Computed values

compound & symmetry & case & theory & remark & result & experiment \\
\hline
monoclinic HfPtS₄ & P2/m & - & PBE+D3(BJ) & - & cell parameter a 5.634 Å; unit-cell parameter b 3.590 Å; lattice parameter c 5.862 Å; mass per unit volume 7.034 g/cm^3; nearest-neighbor distance averaged over all atoms 2.441 Å; interaxial angle β in the conventional cell 92.29 deg & - \\
B2 CoAl & Pm-3m & +1% biaxial strain in the (001) plane, other dimensions held & CHGNet 0.3.0 (machine-learned potential) & without LO-TO splitting & ω_max(Γ) 216 cm⁻¹ & - \\
rock salt sodium bromide & - & - & GGA-PBE & - & V/N 27.3 Å3/atom & volume 26.65 Å³/atom (305 K, diffraction) \\
orthorhombic lanthanum scandate & Pmm2 & - & MACE-MPA-0 (machine-learned potential) & - & V/N 15.2 Å3/atom & LaScO3 (Pnma): volume 13.31 Å³/atom (diffraction) \\
monoclinic Ga₂MgS₂Se₂ & C2 & - & GGA-PBE & - & calculated direct band gap 2.236 eV & - \\
orthorhombic AsIn₂N & Pmn2₁ & under biaxial strain of +2.4% in the (001) plane & GGA-PBE & - & average in-plane stress (σ_xx + σ_yy)/2 (tensile > 0) 2.906 GPa & - \\
monoclinic MoN₆Ti₅ & C2/m & uniaxially strained by -3.6% along [001], zero transverse strain & r2SCAN meta-GGA & - & calculated E_g 0.00 eV & - \\
trigonal barium disilicide & - & under biaxial strain of -1.5% in the (0001) plane & r2SCAN meta-GGA & - & wavenumber of the lowest-lying optical phonon at the Brillouin zone centre (negative if imaginary) 139.3 cm⁻¹ & - \\
tetragonal CoCuW₂ & P4/mmm & - & GGA-PBEsol & - & V/N 13.2 Å3/atom & - \\
CuCoSe2 & P3m1 & - & GGA-PBEsol & not the ground state & density of states N(E) averaged over approximately E_F ± 0.2 eV 0.905 states/eV per atom; average Fermi velocity 3.348 10⁵ m/s; spin polarization P close to the Fermi level 15.01 %; largest local magnetic moment (spin contribution) 1.036 Bohr magnetons & - \\
CrMoCN & R3m & - & GGA-PBE & - & density of states N(E) averaged over approximately E_F ± 0.2 eV 0.399 states/eV per atom; average Fermi velocity 3.442 10⁵ m/s; spin polarization P close to the Fermi level -13.91 %; largest local magnetic moment (spin contribution) 1.581 Bohr magnetons & - \\
rhombohedral C₂SiTa & R3m & - & GGA-PBEsol & - & ΔH_f 0.10 eV/atom & - \\
trigonal Cd₆Se₅Te & P3m1 & - & SevenNet-0 (machine-learned potential) & - & ΔH_f -0.60 eV/atom & - \\
tetragonal AgCu₂HgLa₄Sb₈ & I-42m & -1% uniaxial deformation along [001] & GGA-PBE & - & cell parameter a 6.309 Å; lattice parameter c 21.11 Å; mass per unit volume 7.766 g/cm^3; nearest-neighbor distance averaged over all atoms 3.027 Å; shortest Cu–neighbor distance in the first coordination shell 2.846 Å; maximum first-shell Cu–neighbour separation r_max 3.528 Å & - \\
hexagonal CoLa₂Ni₇Zn₂ & P-6m2 & under biaxial strain of +1% in the (0001) plane & GGA-PBEsol & - & V/N 14.4 Å3/atom & - \\
tetragonal KMgSb & P4/nmm & under biaxial strain of -4.5% in the (001) plane & DFT-LDA & - & average in-plane stress (σ_xx + σ_yy)/2 (tensile > 0) -3.148 GPa & - \\